Within GGA-PBE, kieserite-type MgH2SeO5 (-3% strain applied along the [010] axis) is found to have a lattice constant a of 7.081 Å, a b of 8.053 Å, a unit cell dimension c of 7.806 Å, a mass per unit volume of 3.073 g/cm3, an average nearest-neighbor distance ⟨dNN⟩ of 1.487 Å and a d_min(Se–first shell) of 1.657 Å.

Gd12Fe2In3 (#139) was studied in PBE+U, where its lattice constant a equals 9.698 Å and its unit cell dimension c equals 10.32 Å.

Within GGA-PBE, an atomically thin sheet of ZrSnS4 is found to have a lattice constant a of 3.679 Å, a b of 6.477 Å, an average nearest-neighbor distance ⟨dNN⟩ of 2.572 Å, a thickness d from the bottommost to the topmost atom of 2.931 Å, a d_min(S–first shell) of 2.568 Å and a maximum distance from S to its first-shell neighbors of 2.648 Å.

Ag2PdPbO4 (I-4m2) (at 1.5 GPa) was studied in GGA-PBEsol, where its lattice constant a equals 4.540 Å, its unit cell dimension c equals 10.23 Å, its mass per unit volume equals 9.343 g/cm3, its average nearest-neighbor distance ⟨dNN⟩ equals 2.186 Å, its d_min(Pd–first shell) equals 1.998 Å and its maximum distance from Pd to its first-shell neighbors equals 1.998 Å.

CdZn5S4Se2 (#156) was studied in GGA-PBE, where its lattice constant a equals 3.969 Å, its unit cell dimension c equals 19.56 Å, its mass per unit volume equals 4.515 g/cm3, its average nearest-neighbor distance ⟨dNN⟩ equals 2.388 Å, its d_min(Se–first shell) equals 2.458 Å and its maximum distance from Se to its first-shell neighbors equals 2.664 Å.

HfZr3O8 (Amm2) (+0.75% uniaxial strain along [010]) was studied in GGA-PBE, where its lattice constant a equals 3.600 Å, its b equals 7.286 Å, its unit cell dimension c equals 10.54 Å, its mass per unit volume equals 6.970 g/cm3, its average nearest-neighbor distance ⟨dNN⟩ equals 2.076 Å and its d_min(Hf–first shell) equals 2.067 Å.

As measured, TiSe2 (1T high-temperature phase, P-3m1) at ambient pressure has a = 3.539, c = 6.008 Å (single crystal, 300 K, synchrotron single-crystal XRD). As measured, TiSe2 (hexagonal, P-3m1) at ambient pressure has a density of 5.26 g/cm³. Within PBE+D3(BJ), 1T-titanium diselenide (at p = 0.5 GPa) is found to have a lattice constant a of 3.472 Å, a unit cell dimension c of 5.823 Å, a mass per unit volume of 5.622 g/cm3, an average nearest-neighbor distance ⟨dNN⟩ of 2.537 Å, a d_min(Ti–first shell) of 2.537 Å and a maximum distance from Ti to its first-shell neighbors of 2.537 Å.

Within PBE+D3(BJ), BiVS4 (#10) (-1.5% strain applied along the [010] axis) is found to have a lattice constant a of 5.285 Å, a b of 3.453 Å, a unit cell dimension c of 6.600 Å, a mass per unit volume of 5.363 g/cm3, an average nearest-neighbor distance ⟨dNN⟩ of 2.416 Å and a d_min(Bi–first shell) of 2.718 Å.

Within GGA-PBE, Ti5Co4Sb4 (R3m) is found to have a lattice constant a of 4.248 Å and a unit cell dimension c of 41.84 Å.

Within GGA-PBEsol, TiNbGe2Si2 (#5) (+1% strain applied along the [100] axis) is found to have a lattice constant a of 4.927 Å, a b of 8.407 Å, a unit cell dimension c of 4.978 Å, a mass per unit volume of 6.330 g/cm3, an average nearest-neighbor distance ⟨dNN⟩ of 2.577 Å and a d_min(Ge–first shell) of 2.563 Å.

SiGe5P8 (Pm) (at 1.5 GPa) was studied in r²SCAN, where its lattice constant a equals 9.751 Å, its b equals 3.725 Å, its unit cell dimension c equals 9.802 Å, its mass per unit volume equals 3.411 g/cm3, its average nearest-neighbor distance ⟨dNN⟩ equals 2.284 Å and its d_min(Ge–first shell) equals 2.280 Å.

In4Ga3AlN8 (#6) ((001)-plane biaxial strain: +2%) was studied in GGA-PBE, where its lattice constant a equals 8.167 Å, its b equals 3.437 Å, its unit cell dimension c equals 7.971 Å, its mass per unit volume equals 6.005 g/cm3, its average nearest-neighbor distance ⟨dNN⟩ equals 2.032 Å and its d_min(Al–first shell) equals 1.895 Å.

Within GGA-PBE, HfTiVN3 (C2) is found to have a lattice constant a of 5.320 Å, a b of 9.177 Å, a unit cell dimension c of 3.061 Å, a mass per unit volume of 8.674 g/cm3 and an average nearest-neighbor distance ⟨dNN⟩ of 2.126 Å.

Nb5MoC3N3 (P3m1) (-1.5% biaxial strain in the (0001) plane) was studied in r²SCAN, where its lattice constant a equals 2.967 Å, its unit cell dimension c equals 16.64 Å, its mass per unit volume equals 8.356 g/cm3, its average nearest-neighbor distance ⟨dNN⟩ equals 2.172 Å, its d_min(Nb–first shell) equals 2.149 Å and its maximum distance from Nb to its first-shell neighbors equals 2.302 Å.

Within PBE+D3(BJ), BiIn2SbTe6 (#160) ((001)-plane biaxial strain: +1%) is found to have a lattice constant a of 4.354 Å, a unit cell dimension c of 57.79 Å, a mass per unit volume of 6.963 g/cm3, an average nearest-neighbor distance ⟨dNN⟩ of 3.005 Å, a d_min(In–first shell) of 2.920 Å and a maximum distance from In to its first-shell neighbors of 3.129 Å.

Within rev-vdW-DF2, SnWS3Se (P3m1) is found to have a lattice constant a of 3.516 Å, a unit cell dimension c of 11.93 Å, a mass per unit volume of 6.210 g/cm3 and an average nearest-neighbor distance ⟨dNN⟩ of 2.529 Å.